rock-salt strontium selenide (space group Fm-3m); mBJ; computed band gap: 3.06 eV [expt.: optical gap 3.73 eV (NaCl type, 300 K, absorption edge)]
layered LiRhO2; DFT-LDA; computed band gap: 1.32 eV
antiperovskite Sr3NSb (space group Pm-3m), lattice fixed to that of Sr3NBi; GGA-PBEsol; computed band gap: 0.19 eV [expt.: unstrained Sr3NSb (Pm-3m): band gap 1.15 eV (powder, diffuse reflectance)]
ordered CdSe0.75S0.25 (space group Cm); vdW-DF-cx; computed band gap: 0.82 eV
moissanite-6H (silicon carbide), uniaxial strain ε = +1.5% along [0001]; PBE+D3(BJ); computed band gap: 1.95 eV [expt.: unstrained SiC (6H, P63mc): band gap 3.0 eV (300 K)]
HfNiSi (space group F-43m), at 2 GPa; HSE06 hybrid DFT; computed band gap: 0.94 eV
K4ZnP2 (space group R-3m); PBE0@PBE; computed band gap: 2.35 eV
cubic boron arsenide; GGA-PBE; computed band gap: 1.21 eV [expt.: band gap 1.82 eV (zincblende)]
zinc-blende magnesium telluride; HSEsol; computed band gap: 3.14 eV [expt.: band gap 3.5 eV (quoted in the Experimental column of Table 1)]
Al3PSb2 (space group I-4m2); GW (G0W0 from PBE); computed band gap: 1.50 eV
ordered AlSb0.75As0.25 (space group P-43m); GW (G0W0 from PBE); computed band gap: 1.40 eV
CuAu-type NbIr; GGA-PBE; computed band gap: 0.00 eV [expt.: NbIr (phase not stated): band gap 0 eV (a metal, no gap)]
BaAu2 (space group P6/mmm), (10-10) plane strained biaxially by +0.5%; optB88-vdW; computed band gap: 0.00 eV
YIn2Cu3O6 (space group C2/m); GGA-PBEsol; computed band gap: 1.08 eV
AlB2N2P (space group I-4m2), -3.6% strain along the [100] axis, no transverse cell relaxation; r2SCAN meta-GGA; computed band gap: 0.79 eV
C15 HfW2 (space group Fd-3m), uniaxial strain ε = +0.5% along [111]; optB88-vdW; computed band gap: 0.00 eV
CaZn5 (space group P6/mmm); PBEsol+D3(BJ); computed band gap: 0.00 eV
bcc potassium, uniaxial strain ε = -2% along [110]; r2SCAN meta-GGA; computed band gap: 0.00 eV [expt.: unstrained K (Im-3m): band gap 0 eV (a metal, no gap)]
V3NbN4 (space group P4/mmm); GGA-PBEsol; computed band gap: 0.00 eV
ordered In0.5Al0.5N (space group R3m); r2SCAN+rVV10; computed band gap: 1.23 eV [expt.: In0.5Al0.5N (alloy, wurtzite, P63mc): optical gap 2.56 eV (film, sputtered on sapphire, degenerate n-type 10^20-10^21 cm-3, Burstein-Moss shifted)]
SnSi5 (space group I-4m2); DFT-LDA; computed band gap: 0.26 eV
half-Heusler ScNiSb, (001) plane strained biaxially by +2.25%, remaining dimensions unchanged; GGA-PBEsol; computed band gap: 0.15 eV [expt.: unstrained ScNiSb (F-43m): band gap 0.38 eV (Arrhenius fit of resistivity)]
AlSb (space group F-43m), +5.4% shear strain between [001] and [110]; GGA-PBE; computed band gap: 0.71 eV [expt.: unstrained AlSb (F-43m): band gap 1.62 eV (300 K)]
D019 Ti3In (space group P63/mmc); r2SCAN meta-GGA; computed band gap: 0.00 eV